Computed values

TiSiC2 in Pmm2 by rSCAN (remark: doubtful: it includes the strain energy of another functional's geometry) => formation energy 0.27 eV/atom
InNbO4 in Cmmm by PBEsol => formation energy -2.27 eV/atom
Sn4SSe3 in No. 8 by MACE-MPA-0 (machine-learned potential) (remark: doubtful: it includes the strain energy of another functional's geometry) => formation energy -0.43 eV/atom
PbHgNa2Li4 in No. 123 by BLYP => formation energy -0.32 eV/atom
A15 Mo3Ge by PBEsol (remark: doubtful: it includes the strain energy of another functional's geometry) => formation energy -0.21 eV/atom [experiment: formation enthalpy -21 kJ/mol]
Ba3N in No. 193 by PBEsol (remark: doubtful) => formation energy -0.44 eV/atom
Mo2Rh in Fm-3m by SevenNet-l3i5 (machine-learned potential) => formation energy 0.56 eV/atom
Hf3GeO8 in No. 25 by MACE-MPA-0 (machine-learned potential) => formation energy -3.12 eV/atom
ZnCd3SeTe3 in No. 160 by AM05 => formation energy -0.33 eV/atom
TaPtSe4 in P2/m by PBE+D3(BJ) => formation energy -0.44 eV/atom
SnFeOs2 in No. 225 by PBEsol => formation energy 0.41 eV/atom
Al3Cu3Ir2 in No. 187 by PBEsol => formation energy -0.32 eV/atom
MoZrN2 in No. 187 by MACE-MPA-0 (machine-learned potential) (remark: doubtful: it relaxed to a cell whose proportions differ from the given one's by over 8%) => formation energy -0.87 eV/atom
ScSiGeNbO8 in I-4m2 by PBEsol => formation energy -2.70 eV/atom
In2Li3 in No. 166 by vdW-DF-C09 => formation energy -0.32 eV/atom [experiment: formation enthalpy -130.5 kJ/mol (298 K, solution calorimetry in liquid tin)]
Hf2PdPtGeSi in Pmm2 by PBEsol => formation energy -0.97 eV/atom